Simulation summary

MACE-MPA-0 (machine-learned potential) predicts that monoclinic ordered Mg₀.₃₇₅Zn₀.₆₂₅O (Pm) (-1% [001] uniaxial strain) has an average volume per atom of 12.3 Å³/atom.
DFT-r2SCAN gives a 2D sheet of ordered WTe₀.₅Se₁.₅ (remark: without LO-TO splitting) a highest Γ-point phonon frequency of 294 cm⁻¹.
When BiKLi6O6 (R-3m) is measured, the volume is 10.65 Å³/atom (293 K, diffraction). MACE-MPA-0 (machine-learned potential) gives rhombohedral BiKLi₆O₆ (R3̄m) an average volume per atom of 11.3 Å³/atom.
PBE+D3(BJ) gives monoclinic MoS₃Se₃W₂ (Cm) (-0.75% (001) biaxial strain) a distance from sulfur to the furthest atom in its first coordination sphere of 2.413 Å and a relative change in the (001) interplanar spacing of 0.442 %.
Experiment gives ScS (Fm-3m) a density of 3.66 g/cm³ (NaCl type, 298 K) and a = 5.199 Å (NaCl type, 298 K). DFT-PBE gives rock salt scandium monosulfide (Fm3̄m) a mass density of 3.602 g/cc, a mean nearest-neighbour distance of 2.609 Å, a cell length a of 5.217 Å and an average nearest-neighbor distance at the 6-coordinate Sc site of 2.609 Å.
DFT-PBE predicts that orthorhombic Se₅Ta₂ (Cmmm) (at 0.5 gigapascals) has an average volume per atom of 28.5 Å³/atom.
TPSS predicts that rhombohedral PbTe₂Yb (R3̄m) (remark: 4f levels left out) has a calculated E_g^dir of 1.477 eV.
DFT-HSE06 predicts that trigonal AlAsPTl (P3m1) has a calculated electronic band gap of 0.32 eV.
MACE-MPA-0 (machine-learned potential) predicts that monoclinic AlGa₅P₆ (Cm) (+4.5% (001) biaxial strain) has an average volume per atom of 22.0 Å³/atom.
PET-OMat-S+D3(BJ) (machine-learned potential) predicts that orthorhombic O₃PdSr₂ (Immm) (+2% [001] uniaxial strain) (remark: without LO-TO splitting) has a highest Γ-point phonon frequency of 637 cm⁻¹.
DFT-PBEsol gives tetragonal ordered Zr₀.₅Ti₀.₅C (P4/mmm) a mass density of 5.922 g/cc, a mean nearest-neighbour distance of 2.246 Å, a cell length a of 3.191 Å, a c-axis length of 4.492 Å and a minimum nearest-neighbour distance for Ti of 2.246 Å.
GW (G₀W₀@PBE) gives trigonal AlGa₄InN₆ (P3m1) (-3% [0001] uniaxial strain) a calculated electronic band gap of 2.33 eV.
In the lab, HgTe (zinc blende, F-43m) shows a highest zone-centre phonon of 116 cm⁻¹ (film, 1.5 K, resonant Raman scattering). PET-MAD-S 1.6 (machine-learned potential) gives cinnabar mercury telluride (P3₁21) (cell parameters taken from CdTe) (remark: without LO-TO splitting) a highest Γ-point phonon frequency of 179 cm⁻¹.
DFT-PBE gives rhombohedral ordered Ge₁.₅Si₁.₅N₄ (R3̄m) (+1% (0001) biaxial strain) a cell length a of 5.761 Å, a c-axis length of 13.93 Å, a mass density of 5.155 g/cc, a mean nearest-neighbour distance of 1.864 Å, a distance from nitrogen to the closest atom in its first coordination shell of 1.791 Å and a distance from nitrogen to the furthest atom in its first coordination sphere of 2.012 Å.
PET-OMAD-S (machine-learned potential) gives orthorhombic NbTa₂W₃ (Cmmm) an arithmetic mean of the Voigt and Reuss shear moduli of 65.96 GPa, a VRH-averaged elastic modulus E of 180.4 GPa, a polycrystalline Poisson's ratio ν (Hill average) of 0.367, a longitudinal acoustic velocity (polycrystalline average) of 4.322 km s⁻¹, a polycrystalline transverse sound velocity of 1.978 km s⁻¹ and a θ_D from elastic constants of 260.6 K.
DFT-PBEsol predicts that cubic K3Bi (Fm-3m) has a bulk elastic modulus of 13 GPa.
optB88-vdW predicts that α-H₂LiN (I4̄) has a calculated electronic band gap of 3.42 eV.
DFT-PBE predicts that tetragonal Fe₃MnNi₄ (I4/mmm) (+1% [001] uniaxial strain) has a cell length a of 5.055 Å, a c-axis length of 7.181 Å, a mass density of 8.277 g/cc, a mean nearest-neighbour distance of 2.527 Å, a distance from manganese to the closest atom in its first coordination shell of 2.527 Å and a distance from manganese to the furthest atom in its first coordination sphere of 2.533 Å.
DFT-PBEsol predicts that monoclinic CoFe₅Mn (Cm) (+1.5% (100) biaxial strain) has a D(E) averaged from about 0.2 eV below to about 0.2 eV above E_F of 0.970 states/eV per atom, a spin polarization around the Fermi energy of 41.85 % and a largest atomic spin magnetic moment of 2.433 μB.
CHGNet 0.3.0 (machine-learned potential) predicts that cubic ordered Cs₀.₇₅Rb₀.₂₅ (Fm3̄m) (+1% (111) biaxial strain) has an average volume per atom of 108.1 Å³/atom.
As measured, CuScO2 (P63/mmc) has a volume of 12.77 Å³/atom (50 K, diffraction). DFT (LDA) gives 2H-copper scandium oxide an average volume per atom of 12.2 Å³/atom.
LAK predicts that rhombohedral MoTaW₆ (R3̄m) has a D(E) averaged from about 0.2 eV below to about 0.2 eV above E_F of 0.318 states/eV per atom.
DFT-PBEsol predicts that tetragonal Co₃Fe (P4/mmm) has a D(E) averaged from about 0.2 eV below to about 0.2 eV above E_F of 1.079 states/eV per atom, a ⟨v_F⟩ of 3.072 10⁵ m/s, a spin polarization around the Fermi energy of -65.37 % and a largest atomic spin magnetic moment of 2.543 μB.
DFT-PBE gives tetragonal Cu₆O₅Pb (I4mm) a mass density of 7.316 g/cc, a mean nearest-neighbour distance of 2.048 Å, a cell length a of 6.823 Å, a c-axis length of 6.519 Å and a mean radius of the first coordination shell around the copper site of 2.238 Å.
DFT-PBEsol predicts that BaMnO2S (P4/mmm) (on the lattice of BaTiO2S) has a calculated electronic band gap of 0.00 eV.
PBE+D3(BJ) gives In3GaTeSe3 (P3m1) (remark: doubtful: the gap is so narrow that the bands may be inverted) a reciprocal of the direction-averaged inverse hole effective mass of 0.086 m₀.
DFT-PBEsol gives Ta3Nb3AsP5 (Cm) a formation energy of -0.99 eV per atom.
MACE-MPA-0 (machine-learned potential) predicts that monoclinic aluminium phosphate (AlPO₄) (P2₁) (+1.5% (010) biaxial strain) has a strain energy per atom of 1.307 meV per atom and an average in-plane stress (tensile positive) of 0.864 GPa.
HSE06@PBE predicts that trigonal HfS₈Sn₂Zr (P3m1) (-0.8% (0001) biaxial strain) has a calculated electronic band gap of 1.88 eV.
PET-OMat-S (machine-learned potential) predicts that MgCdSSe (R3m) (+2.4% uniaxial strain along [0001], other dimensions held) (remark: without LO-TO splitting) has a highest Γ-point phonon frequency of 306 cm⁻¹.
SevenNet-l3i5 (machine-learned potential) gives HfSnGe2O8 (Cmm2) (+1.2% biaxial strain in the (010) plane) an average volume per atom of 11.4 Å³/atom.
AM05 gives tetragonal Co₂Fe₃Ni (P4/mmm) (-1.2% (001) biaxial strain) a D(E) averaged from about 0.2 eV below to about 0.2 eV above E_F of 1.103 states/eV per atom, a spin polarization around the Fermi energy of -76.28 %, a largest atomic spin magnetic moment of 2.669 μB, a strain energy per atom of 1.161 meV per atom and an average in-plane stress (tensile positive) of -1.225 GPa.